Task: estimate the DFT-HSE06 result for tetragonal CaTiO3 perovskite.
Answer: volume per atom 11 Å^3/atom
In experiments on it, the volume is 11.76 Å³/atom (298 K, diffraction).

Q: What does PET-MAD-S 1.6 (machine-learned potential) give for Sr3Mg2Ag2Bi4 (P-3m1)?
A: The wavenumber of the lowest-lying optical phonon at the Brillouin zone centre (negative if imaginary) is 21.95 cm^-1.

Q: What does DFT-HSE06 give for BaLaAlO4 (Imma, No. 74)?
A: The volume per atom is 16 Å^3/atom.

Q: What does DFT-r2SCAN give for Ag2ZnSiSe2Te2 (C2, No. 5) (+1% [100] uniaxial strain)?
A: The longest Ag bond length in the first coordination shell is 2.768 Å and the mean strain normal to the load axis is -0.387 %.

Task: estimate the SOGGA result for Ga2Se2Te (I4_1md, No. 109).
Answer: effective mass of electrons 0.33 m_e

Q: What does SevenNet-0 (machine-learned potential) give for Y3Co7Ni2 (R-3m, No. 166) (remark: without LO-TO splitting)?
A: The highest Γ-point phonon frequency is 262 cm^-1.

Task: estimate the MS-B86bl result for Hf4S6SeTe (P3m1) (remark: doubtful: it includes the strain energy of another functional's geometry).
Answer: ΔHf -1.4 eV per atom

Task: estimate the DFT-r2SCAN result for Pt4Cu2Se3S3 (P3m1).
Answer: ρ 9.473 g/cm³, average nearest-neighbor distance 2.423 Å, unit-cell parameter a 7.250 Å, length of lattice vector c 4.777 Å and average Cu-site bond length (6 nearest neighbors) 2.704 Å

Q: What does vdW-DF-C09 give for Au4SnGeSb2 (Imma, No. 74) (Imma ordered phase, 62% dissimilar pairs) (remark: doubtful: it includes the strain energy of another functional's geometry)?
A: The energy relative to the P2/m ordering is 0.336 meV per atom.

Q: What does DFT-r2SCAN give for Wadsley–Roth Nb12WO33 (-1% isotropic strain within the (100) plane)?
A: The volume per atom is 14 Å^3/atom.

Task: estimate the SevenNet-l3i5 (machine-learned potential) result for Zr2Mo3Ni (R-3m, No. 166) (remark: without LO-TO splitting).
Answer: highest Γ-point phonon frequency 266 cm^-1

Task: estimate the PET-OMAD-S (machine-learned potential) result for CaPt6B2 (P6/mmm, No. 191).
Answer: wavenumber of the lowest-lying optical phonon at the Brillouin zone centre (negative if imaginary) 80.30 cm^-1

Q: What does r2SCAN+rVV10 give for MoTiGaC (P-3m1, No. 164)?
A: The volume per atom is 13 Å^3/atom.

Q: What does MS-B86bl give for Hf5IrGa2 (I4/mmm, No. 139)?
A: The ΔHf is -0.4 eV per atom.

Q: What does DFT-r2SCAN give for VAu2 (Cmcm, No. 63) (+3.6% (010) biaxial strain, out-of-plane dimension fixed)?
A: The DOS within ~0.4 eV of EF is 0.535 states/eV per atom.

Q: What does DFT-PBEsol give for Hf6RhIn2 (P-62m, No. 189)?
A: The volume per atom is 21 Å^3/atom.

Q: What does DSH give for Mg2CdI6 (C2/m) (at 8 GPa)?
A: The calculated bandgap is 3.6 eV.

Task: estimate the r2SCAN+D3(BJ) result for SiBr4 (I-43m, No. 217) (under 1 GPa pressure).
Answer: calculated bandgap 4.4 eV

Q: What does HSE06+D3(BJ) give for TiSe2 (P6_3/mmc, No. 194) (remark: doubtful)?
A: The calculated Eg^dir is 1.419 eV.
When TiSe2 (P-3c1) is measured, the band gap is 0.11 eV (film, 2 layers, 10 K, ARPES).

Task: estimate the DFT-r2SCAN result for V3PdCu (I4mm, No. 107) (-1.5% isotropic strain within the (001) plane).
Answer: volume per atom 13 Å^3/atom

Task: estimate the DFT-PBEsol result for V4Fe2NiPtSn4 (I-4, No. 82).
Answer: reciprocal of the direction-averaged inverse hole effective mass 1.275 m_e, Voigt–Reuss–Hill shear modulus 48.87 GPa, Hill-averaged Young's modulus 133.2 GPa, c11 252.7 GPa and c12 118.1 GPa

Q: What does sX-LDA give for AgAlSe2O8 (C2/m)?
A: The calculated Eg^dir is 4.588 eV.

Task: estimate the BEEF-vdW result for SrCu2O3 (Cmmm, No. 65).
Answer: ΔHf -1.4 eV per atom

Task: estimate the DFT-PBEsol result for Ti5NbCo6 (Immm, No. 71).
Answer: calculated bandgap 0.0 eV

Task: estimate the r2SCAN+SOC result for infinite-layer GdNiO2 (under 4 GPa pressure).
Answer: calculated bandgap 0.0 eV

Task: estimate the DFT-r2SCAN result for MnRh2S4 (Fd-3m, No. 227).
Answer: K0 104 GPa

Task: estimate the DFT-HSE06 result for Hf3Zr3RhSb2 (P-62m, No. 189).
Answer: calculated bandgap 0.0 eV

Q: What does HSE06+D3(BJ) give for C10H6Cl2N2O4 (P-1) (-2% biaxial strain in the (001) plane) (remark: doubtful: the cell isn't fully relaxed)?
A: The calculated bandgap is 2.4 eV.

Task: estimate the DFT-r2SCAN result for Mg2Au5P2 (P4/mmm, No. 123).
Answer: DOS within ~0.2 eV of EF 0.234 states/eV per atom

Task: estimate the DFT-r2SCAN result for Y3Ru2In (P4/mmm) (+2% uniaxial strain along [100]).
Answer: DOS within ~0.2 eV of EF 0.505 states/eV per atom, E_strain 3.150 meV per atom and uniaxial normal stress (compression negative) 2.322 GPa

Task: estimate the DFT-PBEsol result for W2CoPtNi2 (P4mm, No. 99).
Answer: DOS within ~0.2 eV of EF 1.062 states/eV per atom, spin polarisation of the electronic states near the Fermi level -22.95 %, Voigt–Reuss–Hill shear modulus 106.1 GPa, Hill-averaged Young's modulus 281.9 GPa, c11 468.6 GPa and c12 160.4 GPa

Task: estimate the MS-B86bl result for Ba3CaCo2O8 (P-3m1) (remark: not the ground state).
Answer: net magnetic moment μ 0.7 μB per atom